DFT results

[DFT-PBEsol] rhombohedral Ga1 N1 [R3m], on the lattice of AlN (remark: without LO-TO splitting): highest-frequency Γ mode without LO–TO splitting = 774 cm⁻¹ [experiment: unstrained Ga1 N1 (F-43m): highest zone-centre phonon 552 cm⁻¹]
[DFT-HSE06] Ti₂AlN MAX phase, -2% uniaxial strain along [1-100] (remark: without LO-TO splitting): highest-frequency Γ mode without LO–TO splitting = 645 cm⁻¹